Calculated properties

With DFT-HSE06, we obtain for InTeBr (P2_1/c, no. 14) a theoretical energy gap of 2.52 eV. Calculations on PrAgCl4 (P3, no. 143) with DFT-HSE06 (remark: 4f levels left out) yield a theoretical energy gap of 4.87 eV. Calculations on AgZn2GaTe4 (I-42m) with DD-r2SCANH with spin-orbit coupling yield a theoretical energy gap of 1.63 eV. With DFT-HSE06, we obtain for Tl2Ge2Te3 (C2) a theoretical energy gap of 0.41 eV. With DFT-r2SCAN, we obtain for SrPb2F6 (I4/mmm, no. 139) a theoretical energy gap of 4.78 eV. Calculations on LaThBe2Si2 (P-3m1, no. 164) with DFT-r2SCAN yield a theoretical energy gap of 0.00 eV. Calculations on In2Sn3I2 (P-4m2, no. 115) with DFT-HSE06 yield a theoretical energy gap of 0.06 eV. With evGW0, we obtain for MgGeN2 (I-42d) a theoretical energy gap of 4.66 eV. Experimentally, MgGeN2 (Pna21) has a band gap of 4.28 eV (film, optical transmittance). With DFT-r2SCAN, we obtain for Hg3ZnSe2Cl4 (Cmc2_1, no. 36) a theoretical energy gap of 2.73 eV. With DD-r2SCANH with spin-orbit coupling, we obtain for NbMoO5(OH) (P21) a theoretical energy gap of 3.88 eV. Calculations on Bi2InS4Cl (C2/m, no. 12) with DFT-HSE06 yield a theoretical energy gap of 2.34 eV. With r2SCAN+rVV10, we obtain for LuScS3 (R3c, no. 161) a theoretical energy gap of 2.24 eV. Calculations on ScMoO4 (C2/m, no. 12) with DFT-HSE06 yield a theoretical energy gap of 1.64 eV. With r2SCAN+rVV10, we obtain for K2NiP2 (Cmcm, no. 63) a theoretical energy gap of 0.00 eV. With r2SCAN+rVV10, we obtain for Na4ZnPCl3 (P6_3/mmc, no. 194) a theoretical energy gap of 2.10 eV. Calculations on LiZnSi2P (R3m, no. 160) with DFT-HSE06 yield a theoretical energy gap of 0.76 eV. With HSE06 with spin-orbit coupling, we obtain for In2GeI4 (Pbam) a theoretical energy gap of 2.02 eV. With DFT-r2SCAN, we obtain for PaScOs2 (Fm-3m, no. 225) a theoretical energy gap of 0.00 eV. With DFT-HSE06, we obtain for NaRaP (P63/mmc) a theoretical energy gap of 1.42 eV. Calculations on AgGaGeSe4 (I-4, no. 82) with DFT-HSE06 yield a theoretical energy gap of 2.29 eV. When AgGaGeSe4 (tetragonal) is measured, the band gap is 2.27 eV. Calculations on BaPb4S5 (I4/m, no. 87) with DD-r2SCANH with spin-orbit coupling yield a theoretical energy gap of 1.44 eV. With DD-RSH-CAM with spin-orbit coupling, we obtain for CaCd2P2 (P-3m1, no. 164) a theoretical energy gap of 1.57 eV. Experiment gives it a band gap of 1.58 eV (powder, photoluminescence). Calculations on KAlSi (P63/mmc) with DFT-HSE06 yield a theoretical energy gap of 0.91 eV. With DFT (LDA), we obtain for HgPbBi (P3m1, no. 156) a theoretical energy gap of 0.00 eV.